When TiCu₅AgBe₃ in No. 99 is calculated with r2SCAN meta-GGA, the atomic volume is 11.5 Å³ per atom.
When In<sub>8</sub>SnO<sub>8</sub> in Fm-3m is calculated with r2SCAN meta-GGA, the atomic volume is 17.7 Å³ per atom.
We ran r2SCAN meta-GGA on orthorhombic CrVO<sub>4</sub> and found that its atomic volume is 11.4 Å³ per atom. Measurements on it find a volume of 11.38 Å³/atom (diffraction).
We ran r2SCAN meta-GGA on Ba<sub>3</sub>Pb<sub>2</sub>Be<sub>4</sub>Ti<sub>4</sub>O<sub>17</sub> in C2 and found that its atomic volume is 11.8 Å³ per atom.
We ran r2SCAN meta-GGA on SnGeTe2 in R3m and found that its atomic volume is 30.5 Å³ per atom.
We ran r2SCAN meta-GGA on Mg<sub>2</sub>MnCu<sub>3</sub>Sb<sub>2</sub>As in Imm2 and found that its atomic volume is 18.5 Å³ per atom.
When FePtO3 in R-3 is calculated with r2SCAN+U, the atomic volume is 11.1 Å³ per atom.
When BaNbF₇ in No. 11 is calculated with r2SCAN+rVV10, the atomic volume is 14.1 Å³ per atom.
We ran r2SCAN meta-GGA on InTiNbO<sub>6</sub> in P4<sub>2</sub>nm and found that its atomic volume is 11.6 Å³ per atom.
When Hf<sub>2</sub>ZrC<sub>3</sub> in P-3m1 is calculated with r2SCAN meta-GGA, the atomic volume is 12.7 Å³ per atom.
We ran r2SCAN+rVV10 on AuBiSb in P2<sub>1</sub>3 and found that its atomic volume is 26.4 Å³ per atom.
We ran r2SCAN meta-GGA on TiRh2Be in Fm-3m and found that its atomic volume is 12.7 Å³ per atom.
When Rb<sub>2</sub>BiTaO<sub>6</sub> in Fm-3m is calculated with HSE06 hybrid DFT, the atomic volume is 13.8 Å³ per atom.
When FeIn2SnO6 in R3 is calculated with r2SCAN meta-GGA, the atomic volume is 12.2 Å³ per atom.
When GeO<sub>2</sub> in P321 is calculated with HSE06 hybrid DFT, the atomic volume is 9.1 Å³ per atom. Measurements on GeO2 (P42/mnm) find a volume of 9.20 Å³/atom (diffraction).
We ran r2SCAN meta-GGA on Sc<sub>3</sub>Al<sub>5</sub>O<sub>12</sub> in Ia-3d and found that its atomic volume is 9.9 Å³ per atom.